Simulation summary

Within PET-OMat-S (machine-learned potential), EuCo2Si2 (I4/mmm, no. 139) is found to have an E_f of -0.66 eV/atom. The (010) face of titanium orthosilicate (TiSiO4) (Cmmm, no. 65) (6.3 Å slab) was studied in HSE03, where its calculated band-gap energy equals 2.70 eV. Within GGA-PBEsol, the (11-20) face of hexagonal molybdenum phosphide (6.4 Å slab) (remark: doubtful: it includes the strain energy of another functional's geometry) is found to have a surface formation energy of 2.66 J/m². The (11-20) surface of B2NP (R3m) (7.2 Å film) was studied in vdW-DF (remark: doubtful: it includes the strain energy of another functional's geometry), where its surface formation energy equals 0.49 J/m². Within GGA-PBE, the (11-20) face of TaWN2 (P3m1, no. 156) (6.1 Å slab) (remark: doubtful: it includes the strain energy of another functional's geometry) is found to have a surface formation energy of 1.24 J/m². Within LDA, neutral Al on the In site (Al_{In}) in In2GaAlO6 (P-6m2, no. 187) (30-atom simulation cell, with respect to the elemental phases) (remark: doubtful: it includes the strain energy of another functional's geometry) is found to have an E_form of -2.39 eV. In the lab, LaZn (Pm-3m) shows a volume of 26.37 Å³/atom (diffraction). Within GGA-PBE, CsCl-type LaZn (Pm-3m) is found to have a volume per atom of 26.5 Å^3/atom. Within GGA-PBE, defect chalcopyrite zinc indium selenide is found to have an E_f of -0.60 eV/atom. The (001) face of indium(III) antimonide (InSb) (Pa-3, no. 205) (11.9 Å slab) was studied in GGA-PBEsol, where its average distance from each atom to its closest neighbor equals 2.792 Å, its distance between the top and bottom atomic planes of the slab equals 10.42 Å and its closest atom–atom distance equals 2.759 Å. Within PET-OMat-S (machine-learned potential), the (001) face of B20 PtAl (4.9 Å slab) is found to have a surface formation energy of 1.34 J/m². Within PET-MAD-S 1.6 (machine-learned potential), a Mg dopant on a Li site (Mg_{Li}) in LiAlPI (R3m, no. 160) (site fraction 1/7) is found to have a substitution energy of -1.14 eV. Within HSE06@PBE, the (100) face of Ga2AlAs3 (Imm2, no. 44) (4.0 Å slab) is found to have a calculated band-gap energy of 2.45 eV. Within PET-OMAD-S (machine-learned potential), the (110) face of WAs (I41md, no. 109) (7.1 Å slab) is found to have a surface formation energy of 1.51 J/m². A neutral Li-on-Al antisite in Li2VAlO4 (P2/m) (32-atom cell, from the pure elements) was studied in GGA-PBE, where its E_form equals 0.85 eV. Within BLYP, the (0001) face of t-tellurium (18.0 Å slab) (remark: doubtful: it includes the strain energy of another functional's geometry) is found to have a surface formation energy of 0.15 J/m². Within GGA-PBE, the (100) face of SnGeO4 (P-421m, no. 113) (9.2 Å slab) is found to have an electron affinity (EA) of 6.27 eV.